Computed values

1. tungsten telluride, 2D sheet, uniaxially strained by +1.5% along a shortest lattice vector: PBE calculated min. direct gap 1.014 eV
2. Zn$_5$S$_3$Te$_2$ [R3m, No. 160]: HSE06 calculated min. direct gap 1.176 eV
3. Mg2Hg2STe3 [Pmm2]: HSE06@PBE calculated min. direct gap 1.143 eV
4. HfZrO$_3$Te, 2D sheet: MS2 calculated min. direct gap 1.567 eV
5. Ga$_6$Te$_3$Se$_2$S, 2D sheet, uniaxially strained by +3% along a shortest lattice vector: PBE0 calculated min. direct gap 2.325 eV
6. B$_4$N$_3$As [Pmm2, No. 25]: GFN1-xTB (tight binding) calculated min. direct gap 2.413 eV
7. Pb$_2$HfTiO$_6$ [P4mm, No. 99]: HSE06 calculated min. direct gap 4.010 eV
8. indium(I) bromide [Cmcm, No. 63], +2% uniaxial deformation along [100], cell otherwise fixed: PBE calculated min. direct gap 1.273 eV [expt.: unstrained InBr (Cmcm): smallest direct gap = 2.33 eV (2 K, polarised reflection)]